Calculated properties

orthorhombic AsCd<sub>2</sub>Cs<sub>4</sub>Mg<sub>2</sub>Sb<sub>3</sub> in Fmm2, #42, at p = 0.5 GPa; HSE06 hybrid DFT; computed bandgap energy: 0.9 eV
ramsdellite titanium dioxide in Pnma, #62, +1% biaxial strain parallel to (100); r2SCAN meta-GGA; computed bandgap energy: 2.9 eV [expt.: unstrained TiO2 (phase not stated): band gap = 3.0 eV (298 K)]
Y2S3 in P-3m1; AM05; computed bandgap energy: 1.6 eV [expt.: Y2S3 (monoclinic, P21/m): band gap = 2.58 eV]
tetragonal Ge<sub>3</sub>O<sub>8</sub>Pb<sub>5</sub> in I4mm, #107; DFT (PBEsol); computed bandgap energy: 0.8 eV
tetragonal SSeSn<sub>2</sub> in P-4m2, #115; HSE12s; computed bandgap energy: 0.0 eV
CB4Cl6O in R3m, at 1.5 GPa; HSE06+D3; computed bandgap energy: 5.3 eV
D022 NbPd<sub>3</sub> in I4/mmm, #139, -1.2% biaxial strain parallel to (001); r2SCAN meta-GGA; computed bandgap energy: 0.0 eV
rhombohedral Mo<sub>3</sub>S<sub>5</sub>Se in R3, #146; rMS-RPBEl; computed bandgap energy: 0.6 eV
tetragonal AgBr<sub>5</sub>ClCs<sub>2</sub>Sn in I4mm, #107; HSE03; computed bandgap energy: 0.0 eV
CoSn in C2/m; DFT (PBEsol); computed bandgap energy: 0.0 eV [expt.: CoSn (P6/mmm): band gap = 0 eV (metallic, no gap)]
orthorhombic AuFe<sub>8</sub> in Immm, #71, nonmagnetic calculation; r2SCAN meta-GGA; computed bandgap energy: 0.0 eV
orthorhombic GaInSTe in Ima2, #46, at p = 4.5 GPa; DFT-LDA; computed bandgap energy: 0.0 eV
C10H6O6 in C2/c, at 1 GPa; HSE06+D3(BJ); computed bandgap energy: 3.2 eV
cubic InNb<sub>3</sub> in Pm-3n, #223, -2% biaxial strain parallel to (001); HSE06 hybrid DFT; computed bandgap energy: 0.0 eV [expt.: unstrained InNb3 (Pm-3n): band gap = 0 eV (a metal, no gap)]
triclinic F<sub>2</sub>PtSSe<sub>5</sub> in P1, #1, constrained to the NiSe<sub>5</sub>SF<sub>2</sub> lattice; rev-vdW-DF2; computed bandgap energy: 0.7 eV
hexagonal Bi<sub>2</sub>CaSn<sub>2</sub> in P6<sub>3</sub>/mmc, #194; HSE06 hybrid DFT; computed bandgap energy: 0.0 eV
rhombohedral Al<sub>3</sub>Ga<sub>4</sub>N<sub>7</sub> in R3m, #160; HSE06 hybrid DFT; computed bandgap energy: 3.1 eV
rhombohedral Br<sub>2</sub>Cl<sub>2</sub>NaY in R3m, #160; DFT (PBEsol); computed bandgap energy: 3.8 eV
tetragonal S<sub>4</sub>SnZr in P-4m2, #115, uniaxial strain ∥ [001]: -3%, transverse dimensions constant; HSE06 hybrid DFT; computed bandgap energy: 1.8 eV
Ag2NiGeSe4 in I-4, spins ferromagnetic; HSE06 hybrid DFT (remark: doubtful); computed bandgap energy: 0.9 eV
tetragonal AgCu<sub>2</sub>LiSe<sub>4</sub>Zr in P-42m, #111, shear strain of +3% between the [001] and [100] directions; DFT-LDA; computed bandgap energy: 1.1 eV
tetragonal magnesium acetylide (MgC<sub>2</sub>) in P4<sub>2</sub>/mnm, #136; HSE06 hybrid DFT; computed bandgap energy: 3.8 eV
trigonal MnSb<sub>2</sub>Ti in P-3m1, #164, spin spiral with a rotation angle of 120°; DFT (PBEsol); computed bandgap energy: 0.0 eV
trigonal AlAs<sub>2</sub>Ga in P3m1, #156, constrained to the GaAlP<sub>2</sub> lattice; evGW0@r2SCAN; computed bandgap energy: 1.8 eV
monoclinic O<sub>2</sub>P in P2<sub>1</sub>/c, #14; HSE06+D3(BJ); computed bandgap energy: 6.3 eV
4H-SiC in P63mc, +3% shear strain between [1-100] and [11-20]; HSE06 hybrid DFT; computed bandgap energy: 2.9 eV [expt.: unstrained SiC (4H, P63mc): band gap = 3.3 eV (indirect)]
cubic IrRh<sub>3</sub> in Pm-3m, #221; HSE06 hybrid DFT; computed bandgap energy: 0.0 eV
CrPt3 in P63/mmc, spins 90° spiral; DFT (PBEsol); computed bandgap energy: 0.0 eV
Li2HgSiS3Se in Cm; evGW0@r2SCAN; computed bandgap energy: 3.3 eV
trigonal sodium oxide (Na<sub>2</sub>O) in P-3m1, #164; HSE06 hybrid DFT; computed bandgap energy: 1.6 eV
monoclinic Ag<sub>2</sub>Cu<sub>4</sub>In<sub>2</sub>Pd in C2/m, #12; HSE06 hybrid DFT (remark: doubtful: it relaxed to a cell whose proportions differ from the given one's by over 8%); computed bandgap energy: 0.0 eV
cubic SnTa<sub>3</sub> in Pm-3n, #223, +2% biaxial strain parallel to (110); MVS; computed bandgap energy: 0.0 eV [expt.: unstrained SnTa3 (A15, Pm-3n): band gap = 0 eV (a metal, no gap)]